The (111) surface of HfNi4Pd [F-43m] was studied in r2SCAN, where its adsorption energy of H by r2SCAN equals -0.76 eV, its adsorption energy of S by r2SCAN equals -2.53 eV and its adsorption energy of H less that of S by r2SCAN equals 1.77 eV.
an Y₃Zr₂N₄(011̄4) slab [P3̄m1, no. 164] was studied in r2SCAN, where its surface energy equals 1.27 J/m².
Within r2SCAN+rVV10, an ordered Sn₀.₂₅Ge₀.₇₅(211) slab [P4̄m2, no. 115] is found to have a surface energy of 1.05 J/m².
Within G0W0@r2SCAN, before the exciton, SnGeO4 [P21/c] is found to have a calculated band gap by G0W0, before the exciton of 3.59 eV.
Within r2SCAN+rVV10, 2H-NbSe₂ is found to have an exfoliation energy of 22.6 meV/Å² and an exfoliation energy without the dispersion term of 4.58 meV/Å².
Within r2SCAN, a Sr₄Cu₂O₇(131) slab [Cmmm, no. 65] is found to have a surface energy of 0.75 J/m².
A vanadium-for-Y substitution in Y₃ScO₆ [Ia3̄, no. 206] was studied in r2SCAN, against HSE06's band edges, where its defect's donor level, below the conduction-band bottom equals 2.40 eV, its defect's acceptor level, above the valence-band top equals 4.30 eV, its defect's deepest level, from the nearer band edge equals 2.40 eV, its peak of the defect's emission equals 1.89 eV and its defect's classical barrier to capture equals 0.83 eV.
Within r2SCAN, tetragonal KN₃ is found to have an elongation of the equilibrium shape of 1, a flatness of the equilibrium shape of 1.27, a share of the equilibrium shape on its main form of face of 72 %, a mean surface energy of the equilibrium shape of 0.22 J/m², a formation energy of a 5 nm particle of -0.161 eV per atom and a sphericity of the equilibrium shape of 0.893.
Within r2SCAN+U, NiV2O6 [P-1] (remark: the magnetic order is undecided) is found to have a magnetic moment of 0.22 μB per atom.
Within r2SCAN, Zr₃Cu₄Si₄ [Immm, no. 71] is found to have a shear modulus of 93 GPa and a Young's modulus of 233 GPa.
BaLu₂O₄ [Pnma, no. 62] (pH: 7) was studied in a Pourbaix diagram (r2SCAN, with tabulated energies of ions and oxides), where its driving force to decompose in water at pH 7 and 1.23 V equals 0.44 eV per atom, its share of its atoms other than O and H that dissolve or leave as gas at pH 7 and 1.23 V equals 100 % and its volume of the solids with oxygen that it turns into at pH 7 and 1.23 V, over its own equals 0.0.
TaW31 [Fm-3m] was studied in r2SCAN, where its formation energy equals -0.02 eV per atom.